First-principles data

Task: estimate the r2SCAN0 result for cubic Mg2Sn (at 4 GPa).
Answer: calculated smallest direct gap 3.452 eV
As measured, Mg2Sn (Fm-3m) at ambient pressure has a smallest direct gap of 1.2 eV.

Task: estimate the hybrid DFT (HSE06) result for In2Al2As2SbP (Pm) (-1% biaxial strain in the (100) plane).
Answer: calculated smallest direct gap 1.048 eV

Q: What does HSEsol give for Pb3Ti2SnO9 (P4/mmm) (at 3 GPa)?
A: The calculated smallest direct gap is 2.887 eV.

Q: What does DFT (LDA) give for MoSSe (P3m1)?
A: The calculated smallest direct gap is 1.181 eV.

Q: What does HSE06@PBE give for Cd4HgTe5 (Imm2)?
A: The calculated smallest direct gap is 1.107 eV.
Experiment gives Cd4HgTe5 (alloy, F-43m) a band gap of 1.05 eV (300 K, optical transmission).

Task: estimate the DFT (r2SCAN) result for cubic perovskite CaSnO3 (Pm-3m) (at 1.5 GPa) (remark: doubtful).
Answer: calculated smallest direct gap 3.713 eV

Q: What does hybrid DFT (HSE06) give for Ba2SnZrO6 (P4/mmm)?
A: The calculated smallest direct gap is 4.337 eV.
When BaZr0.5Sn0.5O3 (alloy, Pm-3m) is measured, the band gap is 4.2 eV (UV-vis diffuse reflectance at room temperature).

Task: estimate the GLLB-SC result for TiO2 (P6222) (+1% biaxial strain in the (10-10) plane).
Answer: calculated smallest direct gap 5.731 eV
In the lab, unstrained TiO2 (anatase, I41/amd) shows a smallest direct gap of 3.5 eV.

Q: What does DFT-PBE give for Y4GaN5 (R-3m)?
A: The calculated smallest direct gap is 1.100 eV.

Q: What does GW (G0W0@PBEsol) give for wurtzite GaN (P6_3mc) (+2.4% biaxial strain in the (10-10) plane, other dimensions held)?
A: The calculated smallest direct gap is 2.311 eV.
Measurements on unstrained GaN (hexagonal, P63mc) find a band gap of 3.4 eV.

Task: estimate the DFT-PBE result for a 2D form of WSSe (-2% biaxial strain in its plane).
Answer: calculated smallest direct gap 1.983 eV

Task: estimate the hybrid DFT (HSE06) result for Hg2CdSeTe2 (I-4m2) (on the lattice of Hg2ZnSeTe2).
Answer: calculated smallest direct gap 0.386 eV